PBE+U predicts that SbNiO₂F₂ (C2/c) has a largest on-site spin moment of 1.820 μB.

DFT-r2SCAN gives NiCu9 (P-6m2) a magnetization M of 0.03 Bohr magnetons per atom.

DFT-PBEsol gives hcp Al (P63/mmc) a V/N of 16.4 Å3/atom. Experiment gives Al (Fm-3m) a volume of 16.60 Å³/atom (diffraction).

DFT-PBE gives ScInN₂ (R3̄m) ((101̄0) plane strained biaxially by -1%) a strain perpendicular to the (101̄0) plane of 0.596 %.

PET-MAD-S 1.6 (machine-learned potential) gives ZrHfCN (R3m) a ΔE_f of -1.60 eV per atom.

DFT-PBE predicts that La₂RuAlO₆ (Fm3̄m) has a DOS near E_F (about ±0.2 eV) of 0.364 states/eV per atom, a spin polarisation in the vicinity of the Fermi level of -50.82 % and a largest on-site spin moment of 0.604 μB.

DFT-PBEsol gives SiO2 (C2/c) (-2.25% biaxial strain in the (001) plane) (remark: doubtful) a hole effective mass (harmonic mean over directions) of 6.789 m_0.

DFT-PBE predicts that chalcopyrite BeSiAs2 (I-42d) has a hole effective mass (harmonic mean over directions) of 0.218 m_0.

DFT (LDA) gives Hf₃Nb₃CrN₇ (Cm) ((010) plane strained biaxially by -0.75%) a maximum distance from Cr to its first-shell neighbors of 2.197 Å and a strain perpendicular to the (010) plane of 0.541 %.

DFT-PBEsol gives Si₂GeSn (P6̄m2) ((0001) plane strained biaxially by +1.2%) a DOS near E_F (about ±0.2 eV) of 0.134 states/eV per atom, a strain energy E_s of 3.181 meV/atom and an avg. in-plane stress (+ = tension) of 1.812 GPa.

DFT-PBE predicts that PtPdSi₂ (Pmc2₁) has a ΔE_f of -0.58 eV per atom.

r2SCAN+rVV10 gives Ga₃AlP₄ (R3m) (under 6 GPa) an electron effective mass of 0.38 m_0.

CHGNet 0.3.0 (machine-learned potential) predicts that InGa₂As₃ (I4̄m2) ((001) plane strained biaxially by +0.8%) (remark: without LO-TO splitting) has an ω_max(Γ) of 180 1/cm.

DFT-r2SCAN gives SnGa4Se7 (Pc) (-1% uniaxial strain along [001]) a V/N of 26.9 Å3/atom. In experiments on unstrained SnGa4Se7 (Pc), the volume is 26.25 Å³/atom (293 K, diffraction).

DFT (LDA) gives a sheet of VTeSe (in the NbTeSe lattice) a lowest ω_opt(Γ) (< 0 if imaginary) of 98.84 1/cm.

rigid-ion Morse (force field) predicts that SnGeSi₂O₈ (Imm2) ((100) plane strained biaxially by +2.4%) has a strain energy E_s of 16.05 meV/atom and an avg. in-plane stress (+ = tension) of 10.41 GPa.